DFT results

* Ge7S3Se2Te2 in P1, iodine-on-tellurium substitution (site 2 of 2), 1 out of 4: r²SCAN calculated maximum gap around the Fermi energy 0.282 eV, calculated occupied-unoccupied gap 0.000 eV
* CsGdMnSe3 in Cmcm, antimony-on-selenium substitution (next to 2 Mn), 1 out of 18: HSE (remark: not the ground state) calculated maximum gap around the Fermi energy 1.007 eV, total spin moment per cell 71 μB, highest spin magnetic moment among all atomic sites 6.895 μB
* AlGeTe3, neutral germanium vacancy in a sheet, 40-atom supercell: HSE calculated maximum gap around the Fermi energy 0.836 eV, highest spin magnetic moment among all atomic sites 0.134 μB
* KNaHgTe2 in I-4m2, neutral mercury-on-tellurium antisite defect, 25-atom supercell: DSH calculated maximum gap around the Fermi energy 1.376 eV, calculated occupied-unoccupied gap 1.376 eV
* Ba3Y4O9 in R3, tantalum-on-yttrium substitution (site 4 of 4), Ta doping level: 25%: optB86b-vdW calculated maximum gap around the Fermi energy 3.043 eV, calculated occupied-unoccupied gap 0.028 eV; vs experiment: undoped Ba3Y4O9 (R3): band gap = 5.59 eV (powder, diffuse reflectance)
* K2PbHfSe4 in P2/m: HSE calculated maximum gap around the Fermi energy 1.176 eV, calculated occupied-unoccupied gap 1.176 eV
* Ba3FeO4 in R-3c, aluminum-on-iron substitution, 1 out of 4: HSE (remark: doubtful: the moment doesn't fit the electron count, so bands are partly filled on this k-mesh) calculated maximum gap around the Fermi energy 2.571 eV, calculated occupied-unoccupied gap 0.000 eV, total spin moment per cell 12.75 μB, highest spin magnetic moment among all atomic sites 3.518 μB
* Sr3Al2MoO9 in P-3m1: r²SCAN calculated maximum gap around the Fermi energy 1.682 eV, calculated occupied-unoccupied gap 1.682 eV
* wurtzite BP, bromine-on-phosphorus substitution, Br doping level: 12.5%: HLE17 (remark: doubtful: the cells may differ in a second way, such as a distortion that only some of them made, so their differences needn't come from the stated change) calculated maximum gap around the Fermi energy 2.384 eV, calculated occupied-unoccupied gap 2.384 eV; vs experiment: undoped BP (sphalerite): band gap = 2.1 eV (298 K, approximate)
* Zn2MnPN4 in Fmm2: PBE0 (remark: doubtful) calculated maximum gap around the Fermi energy 1.910 eV
* Sn2TiO4 in P42/mbc, silicon-on-titanium substitution, 1 out of 4: DD-r2SCANH calculated maximum gap around the Fermi energy 2.149 eV, calculated occupied-unoccupied gap 2.149 eV; vs experiment: undoped Sn2TiO4 (P42/mbc): band gap = 1.5 eV (powder, surface photovoltage spectroscopy)
* Li2Ti6O13 in C2/m: PBE0 calculated maximum gap around the Fermi energy 5.438 eV, calculated occupied-unoccupied gap 5.438 eV; vs experiment: band gap = 3.52 eV (powder)
* Cd2In3AlO8 in R-3m: r²SCAN calculated maximum gap around the Fermi energy 1.739 eV, calculated occupied-unoccupied gap 1.739 eV
* wurtzite ZnO in P63mc, Sn substituting for Zn, 1 in 18: DD-r2SCANH calculated maximum gap around the Fermi energy 2.244 eV, calculated occupied-unoccupied gap 2.244 eV; vs experiment: undoped ZnO (wurtzite, P63mc): band gap = 3.2 eV
* Sb2Se2Te in R-3m, Pt substituting for Sb, 1 in 26: MS-B86bl (remark: doubtful: the moment doesn't fit the electron count, so bands are partly filled on this k-mesh) calculated maximum gap around the Fermi energy 0.328 eV, calculated occupied-unoccupied gap 0.000 eV
* ScVP2O8 in C2/m, neutral oxygen vacancy (site 2 of 3), 36-atom supercell: PBEsol0 calculated maximum gap around the Fermi energy 3.714 eV, calculated occupied-unoccupied gap 3.714 eV, total spin moment per cell 6 μB, highest spin magnetic moment among all atomic sites 1.633 μB
* orthorhombic perovskite ScAlO3, sulfur-on-oxygen substitution (site 2 of 2), 1 out of 24: DFT-LDA calculated maximum gap around the Fermi energy 3.913 eV, calculated occupied-unoccupied gap 3.913 eV
* NaCaVO4 in Cmcm: HSE calculated maximum gap around the Fermi energy 5.324 eV, calculated occupied-unoccupied gap 5.324 eV
* Sr3CaO4 in Cmmm, P substituting for O (next to 2 Ca and 4 Sr), 1 in 16: PBE0 (remark: doubtful: the run may have ended in a false, metastable or unconverged electronic or spin state) calculated maximum gap around the Fermi energy 2.729 eV, calculated occupied-unoccupied gap 0.000 eV
* K4Cu2AsSb in Amm2, neutral arsenic-on-copper antisite defect, 32-atom supercell: DD-r2SCANH calculated maximum gap around the Fermi energy 1.444 eV, calculated occupied-unoccupied gap 1.444 eV
* Zn6Se5Te in Cm, neutral selenium vacancy (site 1 of 5), 36-atom supercell: HSE calculated maximum gap around the Fermi energy 2.200 eV, calculated occupied-unoccupied gap 2.200 eV
* Pb2SSe in Pm: mBEEF (remark: doubtful: the cell's symmetry or starting geometry may have kept it from a lower structure) calculated maximum gap around the Fermi energy 0.749 eV, calculated occupied-unoccupied gap 0.749 eV; vs experiment: PbS0.5Se0.5 (alloy, Fm-3m): band gap = 0.33 eV (300 K)
* chalcopyrite ZnGeAs2 in I-42d, Se substituting for Zn, 1 in 16: r²SCAN calculated maximum gap around the Fermi energy 0.451 eV, calculated occupied-unoccupied gap 0.451 eV; vs experiment: undoped ZnGeAs2 (chalcopyrite, I-42d): band gap = 1.15 eV (300 K)
* Sr2ZrMnO6 in Fm-3m: r2SCAN+rVV10 (remark: not the ground state) calculated maximum gap around the Fermi energy 2.326 eV, calculated occupied-unoccupied gap 2.326 eV